Computed values

[WC] SbTe2 in P-3m1, neutral Sb-on-Te antisite, 27-atom cell: DOS within ~0.4 eV of E_F = 0.526 states/eV per atom
[revTPSS] LaY3Se4 in Pm-3m, Sr substituting for La, 25% Sr: DOS within ~0.4 eV of E_F = 0.508 states/eV per atom
[DFT-LDA] MoS₄Zr in P6̄m2, Cl dopant on a S site (Cl_S) (next to 3 Zr), 1 in 16 (remark: doubtful: it includes the strain energy of another functional's geometry): substitution energy E_sub = -1.01 eV
[RPBE] AlGaSb₂ in P3m1, (112̄0) face, 11.0 Å film: CBM depth below vacuum = 3.79 eV
[DFT (PBEsol)] AgKO₂ in P2₁/c, (010) face, 3.7 Å film: CBM depth below vacuum = 2.60 eV
[r2SCAN+D3(BJ)] In₄SSeTe₂ in Cm, sheet, 2 layers: energy of cleavage = 0.26 J/m2
[LDA (VWN)] Pt₃V in Pm3̄m, (111) face, 6.8 Å film (remark: doubtful: it includes the strain energy of another functional's geometry): surface energy σ = 2.27 J/m2
[DFT (PBEsol)] PdAuAg6 in P4/mmm, neutral Au-on-Pd antisite, 32-atom cell: DOS within ~0.4 eV of E_F = 0.248 states/eV per atom
[DFT (PBE)] Ag₃AuCuNi₃Sn₄ in P2/m: mean Au–neighbor distance (12 nearest neighbors) = 2.909 angstrom, mean Cu–neighbor distance (12 nearest neighbors) = 2.897 angstrom
[PBE+D3(BJ)] rhombohedral bismuth(III) iodide in R3̄, sheet, 1 layer: calculated energy band gap = 2.56 eV; vs measured: BiI3 (6-layer polytype, R-3): band gap 2.8 eV (film, 1 layer, scanning tunnelling spectroscopy)
[DFT (PBEsol)] Pd6ZnPb in P4/mmm, Al substituting for Pb, 1 in 4: DOS within ~0.4 eV of E_F = 0.793 states/eV per atom
[r2SCAN meta-GGA] MoW in Cmmm, (010) face, 4.5 Å film (remark: doubtful: it includes the strain energy of another functional's geometry): surface energy σ = 3.07 J/m2
[r2SCAN meta-GGA] HgZnS2 in P63mc: lattice parameter a = 3.968 angstrom, lattice parameter c = 13.26 angstrom, density = 6.062 g cm⁻³, average nearest-neighbor distance ⟨d_NN⟩ = 2.388 angstrom, separation of the closest pair of atoms = 2.319 angstrom
[SevenNet-0 (machine-learned potential)] Ba₂O₆TiZr in Fm3̄m: volume = 14.2 Å³ per atom
[HSE06@PBE] rock-salt PbS in Fm-3m, (001) surface, 14.6 Å film: CBM depth below vacuum = 3.33 eV; vs measured: PbS (Fm-3m): electron affinity 4.6 eV (300 K)
[PBE+D3(BJ)] 4H-cadmium diiodide in P6₃mc, sheet, 1 layer: ionization energy = 6.28 eV